{"compound": "rhombohedral BaHgO2", "space_group": "R-3m, rhombohedral", "method": "DFT-PBEsol", "volume [Å³ per atom]": 23.4, "experiment": "BaHgO2 (P6322): volume 20.59 Å³/atom (diffraction)"}
{"compound": "HgS", "space_group": "P63/mmc", "method": "PET-OMAD-S (machine-learned potential)", "volume [Å³ per atom]": 20.8, "experiment": "HgS (F-43m): volume 25.05 Å³/atom (diffraction)"}